1. cubic cadmium(II) sulfide [F-43m]: PET-OMAD-S (machine-learned potential) atomic volume 24.7 A^3/atom; vs experiment: volume = 24.81 Å³/atom (diffraction)
2. K3P [P63/mmc], +2.4% biaxial strain in the (0001) plane: vdW-DF-cx atomic volume 36.1 A^3/atom
3. delta-Sb2Te: rVV10 atomic volume 33.7 A^3/atom
4. CsAlTe2 [C2]: r2SCAN (remark: doubtful) atomic volume 46.3 A^3/atom
5. bismuth scandium oxide (BiScO3) [R-3]: rVV10 atomic volume 14.3 A^3/atom; vs experiment: BiScO3 (C2): volume = 13.73 Å³/atom (diffraction)
6. MgNbPt2 [P4/mmm]: LDA atomic volume 15.2 A^3/atom
7. calcia (CaO): SevenNet-l3i5 (machine-learned potential) atomic volume 14.2 A^3/atom; vs experiment: volume = 13.92 Å³/atom (298 K, diffraction)
8. W2SO5 [P4mm], +1% biaxial strain in the (110) plane: r2SCAN+rVV10 (remark: doubtful: it relaxed to a cell whose proportions differ from the given one's by over 8%) atomic volume 17.8 A^3/atom
9. Ti3C2N [P-3m1]: r2SCAN+SOC atomic volume 9.9 A^3/atom
10. M'-type lutetium orthotantalate: r2SCAN atomic volume 12.0 A^3/atom; vs experiment: volume = 11.92 Å³/atom (diffraction)
11. Ga2SiS [I-42d]: r2SCAN atomic volume 21.5 A^3/atom
12. Li6YLuSb4 [C2/m]: PBEsol atomic volume 20.3 A^3/atom
13. wurtzite-kesterite CZSiS, +0.75% biaxial strain in the (001) plane: r2SCAN atomic volume 18.1 A^3/atom; vs experiment: unstrained Cu2ZnSiS4 (Pmn21): volume = 18.26 Å³/atom (296 K, diffraction)
14. sodium aluminium hydride (NaAlH4) [Cmcm]: PBEsol atomic volume 12.8 A^3/atom; vs experiment: NaAlH4 (I41/a): volume = 11.92 Å³/atom (diffraction)
15. MoAgNi2 [I4/mmm]: TM atomic volume 13.1 A^3/atom
16. AgCdGaSe3 [Cm]: PBEsol atomic volume 25.6 A^3/atom
17. HfZr4S3Se7 [P3m1]: PET-OMat-S+D3(BJ) (machine-learned potential) atomic volume 23.6 A^3/atom
18. LaScNi2Sn2 [P-3m1]: SCAN atomic volume 20.6 A^3/atom
19. Sc4InAlN6 [Amm2]: TM atomic volume 11.2 A^3/atom
20. BaSr3Mg2As4 [Cm]: r2SCAN+SOC atomic volume 29.9 A^3/atom
21. calcite-type nitrate of soda: HSE06 atomic volume 12.7 A^3/atom; vs experiment: volume = 12.48 Å³/atom (293 K, diffraction)
22. Mg6S3OSe2 [P1]: HSE06 atomic volume 21.4 A^3/atom
23. LaCoAgSi2 [F222]: SevenNet-0 (machine-learned potential) atomic volume 18.3 A^3/atom
24. Ag4TiTe2S2 [C2]: PBEsol atomic volume 24.3 A^3/atom
25. Ti3AlC [Pm-3m], -1.2% biaxial strain in the (001) plane: r2SCAN atomic volume 14.2 A^3/atom
26. Mg2Sc2Cu [I4/mmm], -1% uniaxial strain along [100]: PBEsol atomic volume 20.2 A^3/atom
27. TiCr2SiC4 [P3m1]: AM05 atomic volume 10.7 A^3/atom
28. Co2NiSn2 [R3m]: r2SCAN atomic volume 14.3 A^3/atom
29. HgZn2CdSSe3 [Cm], +1.5% biaxial strain in the (001) plane: r2SCAN atomic volume 25.2 A^3/atom
30. NiAu3 [P4/mmm], -3% biaxial strain in the (001) plane: HSE06 atomic volume 15.6 A^3/atom
31. Hf2ZnN [Cmcm]: HSE06 atomic volume 15.2 A^3/atom
32. KYSe2 [C2/m]: r2SCAN atomic volume 29.5 A^3/atom